Computed values

AuAgK2I6 (C2/m, no. 12) was studied in r2SCAN+rVV10, where its magnetic moment per atom equals 0.00 μB per atom.
Within DFT-PBE, antifluorite dirhodium phosphide is found to have a heat of formation of -0.77 eV/atom.
Within DFT-HSE06, half-Heusler SnPtU is found to have a calculated minimum direct band gap of 1.06 eV.
Measurements on BaFe2P2O8 (R-3) find an ordered moment of 5 μB (for Fe, powder neutron diffraction). Within DFT-r2SCAN, BaFe2P2O8 (C2, no. 5) is found to have a highest magnetic moment on any atom of 3.35 μ_B, a net magnetization of 0.00 T and an energy advantage of parallel spin alignment over the best alternative arrangement of -19 meV per magnetic atom.
Within r2SCAN+D3, PBr3Cl14 (R3, no. 146) is found to have a ρ of 2.42 g/cm3.
Within r2SCAN+rVV10, Mg3Ge2O9H4 (P31m, no. 157) is found to have a calculated band gap of 3.54 eV.
Within DFT-PBE, LiNa2As (P63/mmc, no. 194) is found to have a volume of 22.0 Å³ per atom.
MoMn2F7 (C2, no. 5) was studied in r2SCAN+U, where its heat of formation equals -2.81 eV/atom.
Ni2NaTeO6 (P1, no. 1) was studied in r2SCAN+rVV10, where its ρ equals 5.69 g/cm3, its E_hull (compound itself excluded from the hull) equals 37 meV per atom and its energy of cohesion equals 4.37 eV/atom.
Within DFT-r2SCAN, SrBaLi2N2 (P-4m2, no. 115) is found to have a volume of 19.2 Å³ per atom.
Within DFT-r2SCAN, Co2S3 (R-3c) is found to have a volume of 13.9 Å³ per atom.
HfNiF6 (R-3, no. 148) was studied in r2SCAN+U, where its heat of formation equals -3.41 eV/atom.
TiTaAlC (P-3m1) was studied in DFT-r2SCAN, where its magnetic moment per atom equals 0.00 μB per atom.
Sr9P5N12 (P-1, no. 2) was studied in DFT-HSE06, where its magnetic moment per atom equals 0.00 μB per atom.
Within DFT-r2SCAN, PtNi5Ti2 (Cmcm, no. 63) (species: O2) is found to have an energy liberated on incorporation of O2 of 8.13 eV per molecule and a relative mass taken up as O2 in the first step of 4.9 %.
Within DFT-HSE06, Ta8CdSr3O24 (P2, no. 3) is found to have a heat of formation of -2.96 eV/atom.